First-principles data

DFT-LDA predicts that monoclinic hafnium dioxide (No. 14) has a lattice parameter a of 5.048 Å, a cell parameter along the b axis of 5.140 Å, a c-axis lattice parameter of 5.215 Å and a ∠(a, c) of 99.58 °. As measured, it has a = 5.117, b = 5.175, c = 5.291 Å (on the paper's own axes).
DFT (PBE) gives CsSmGeSe4 (No. 19) an E_form of -1.17 eV/atom.
PBE+D3 predicts that CsCl-type YRh has a lattice parameter a of 3.391 Å. Experimentally, it has a = 3.407 Å (experimental lattice constant quoted from Seipler et al.).
r2SCAN, corrected for spin-orbit coupling predicts that Zr2SnC MAX phase (P63/mmc) has an E_form of -0.88 eV/atom.
r2SCAN meta-GGA gives rutile-type nickel difluoride an average volume per atom of 11.1 Å³/atom. Experiment gives NiF2 (P42/mnm) a volume of 11.11 Å³/atom (diffraction).
HSE06+D3 predicts that antifluorite Rb2S (Fm-3m) has a calculated smallest direct band-gap energy E_g,dir of 3.56 eV.
B3LYP predicts that rock-salt europium monosulfide has an average volume per atom of 27.7 Å³/atom. Experiment gives it a volume of 26.58 Å³/atom (diffraction).
G₀W₀@r2SCAN gives Bi4GeTe7 (No. 164) (r2SCAN+rVV10 optimized structure) a calculated smallest direct band-gap energy E_g,dir of 1.01 eV. In the lab, Bi4GeTe7 (P-3m1) shows a band gap of 0.21 eV (powder, temperature dependence of resistivity in the intrinsic region).
r2SCAN+rVV10 predicts that B1 muriate of potash (remark: without LO-TO splitting) has a maximum zone-center phonon frequency (no LO-TO splitting) of 155 cm-1. Experiment gives it a highest zone-centre phonon of 145.4 cm⁻¹.
optB88-vdW predicts that Sr2Si5N8 (No. 31) has a lattice parameter a of 5.737 Å, a cell parameter along the b axis of 6.847 Å and a c-axis lattice parameter of 9.387 Å.
optB86b-vdW gives Co2Al5 (No. 194) a lattice parameter a of 7.645 Å and a c-axis lattice parameter of 7.556 Å. In experiments on it, a = 7.672, c = 7.605 Å.
HSE06 hybrid DFT predicts that antimony telluride iodide (No. 12) has a calculated smallest direct band-gap energy E_g,dir of 1.68 eV.